Calculated properties

| Formula | Symmetry | System | Theory | Remark | Result | measured |
|---|---|---|---|---|---|---|
| A-type lanthana | - | under +2.4% shear between [0001] and [1-100] | WC | - | calculated minimum direct band gap 3.893 eV | La2O3 (C-form, Ia-3): optical gap = 5.6 eV (film, onset of strong absorption, UV absorption edge) |
| orthorhombic Zr8Fe3Pt | C222 | under +3.6% shear between [001] and [010] | LAK | - | electronic DOS in a window of about ±0.4 eV centered on the Fermi energy 0.894 states/eV per atom | - |
| hexagonal SrCu3Al2 | P6/mmm | - | MS-PBEl | - | electronic DOS in a window of about ±0.2 eV centered on the Fermi energy 0.521 states/eV per atom | - |
| tetragonal LiHg2TlTe4 | I-42m | - | r²SCAN | - | directional harmonic mean hole mass ⟨1/m_h*⟩⁻¹ 0.152 mₑ; modulus of rigidity (Hill average) 11.79 GPa; E_Hill 31.34 GPa; elastic stiffness coefficient c11 38.95 GPa; elastic stiffness coefficient c12 25.68 GPa | - |
| Pt2PdNi4 | R3m | spins ferromagnetic | HSEsol | - | calculated bandgap energy 0.00 eV | - |
| cubic Re3Si | Fm-3m | - | GGA-PBEsol | - | elastic stiffness coefficient c44 55.43 GPa; Poisson's ratio (Voigt–Reuss–Hill average) 0.428; polycrystalline longitudinal sound velocity 4.790 km/s; v_t (polycrystal) 1.703 km/s; Debye temperature Θ_D from the average sound velocity 239.3 K | - |
| rhombohedral V2WNb2 | R-3m | - | GGA-PBEsol | - | bulk modulus B_0 211 GPa | - |
| CaHfPb2O6 | P4mm | - | r²SCAN | - | volume per atom 14.6 A^3/atom | - |
| rhombohedral Mo2RuCo3 | R-3m | - | PET-OMat-S (machine-learned potential) | without LO-TO splitting | highest Γ-point phonon frequency 381 cm^-1 | - |
| rhombohedral IGZO | R3m | +1.5% biaxial strain parallel to (10-10) | DD-RSH-CAM | - | calculated minimum direct band gap 4.136 eV | unstrained InGaZnO4 (R-3m): band gap = 3.27 eV (powder, optical gap) |
| Ti4W5 | I4/mmm | +1.2% uniaxial strain along [100] | HSE | - | calculated bandgap energy 0.00 eV | - |
| trigonal HfNbPtS6 | P3m1 | uniaxial strain ∥ [11-20]: +1% | r²SCAN+D3(BJ) | - | 589 nm reflectivity 36.11 %; refractive index at 589 nm 3.707; optical constant k at λ = 589 nm 1.027; refractive index at 193 nm 2.190; optical constant k at λ = 193 nm 1.812 | - |
| monoclinic Nb2NiAs | P2_1/m | - | GGA-PBEsol | - | electronic DOS in a window of about ±0.2 eV centered on the Fermi energy 0.632 states/eV per atom; modulus of rigidity (Hill average) 95.07 GPa; E_Hill 248.0 GPa; Poisson's ratio (Voigt–Reuss–Hill average) 0.304; polycrystalline longitudinal sound velocity 6.200 km/s; v_t (polycrystal) 3.288 km/s | - |
| Hf2Mn3Fe | R-3m | - | PBEsol+DMFT | - | max. long-lived d moment (PM state) 1.154 Bohr magnetons; maximum instantaneous local moment of a d shell 2.338 Bohr magnetons; effective mass enhancement 2.242 | - |
| orthorhombic ordered In0.25Al0.75P | Amm2 | - | r²SCAN | - | directional harmonic mean hole mass ⟨1/m_h*⟩⁻¹ 0.329 mₑ | - |
| orthorhombic Pb2Zn3S2Se3 | Imm2 | in the Cd2Zn3S2Se3 lattice | HSE | - | calculated minimum direct band gap 1.438 eV | - |